DFT results

1. CuVO3(11-20) surface (space group R3c): r²SCAN γ_surf 0.76 J m⁻²
2. LiCa4B3N6 (space group Im-3m): r²SCAN mean atomic volume 12.7 Å³/atom; vs measured: volume 12.86 Å³/atom (diffraction)
3. Cu2Ga5O2N (space group R3m): r²SCAN density 6.75 g/cm³, signed distance to the hull of all other phases (positive above) 163 meV per atom, energy of cohesion 3.97 eV/atom, N(EF) 0.14 per eV per atom
4. Sr3RuO5 (space group P63/mmc): r²SCAN enthalpy of formation -2.19 eV/atom
5. Zr2GeO2 (space group P-1): r²SCAN enthalpy of formation -2.53 eV/atom
6. copper metasilicate (CuSiO3) (space group Pmma): r²SCAN net spin moment 0.00 Bohr magnetons per atom
7. Ba2Mn2O5 (space group C2): HSE06 mean atomic volume 14.4 Å³/atom
8. Cr15Ga (space group Pm-3m): r²SCAN largest site-resolved magnetic moment 2.56 μB, magnetization 0.17 T, absolute DOS spin polarization at EF 30 %